Simulation summary

According to r2SCAN+U, FeMn$_{2}$Cl$_{6}$ (P2$_{1}$2$_{1}$2) has a formation energy of -1.5 eV/atom. At the r²SCAN level, InLa$_{2}$Si$_{2}$ (Pbam) shows a ρ of 5.81 g cm⁻³, an E$_{hull}$ (compound itself excluded from the hull) of -20 meV per atom, a cohesive energy (E$_{coh}$) of 4.69 eV/atom and a DOS at E$_{F}$ of 0.36 per eV per atom. At the r2SCAN+rVV10 level, Pb$_{2}$P$_{2}$Se$_{6}$ (P2$_{1}$/c) shows a formation energy of -0.4 eV/atom. At the PBE level, SnF$_{2}$ (Fm$\bar{3}$m) shows a volume per atom of 17 A^3/atom. Experiment gives SnF2 (P212121) a volume of 18.11 Å³/atom (diffraction).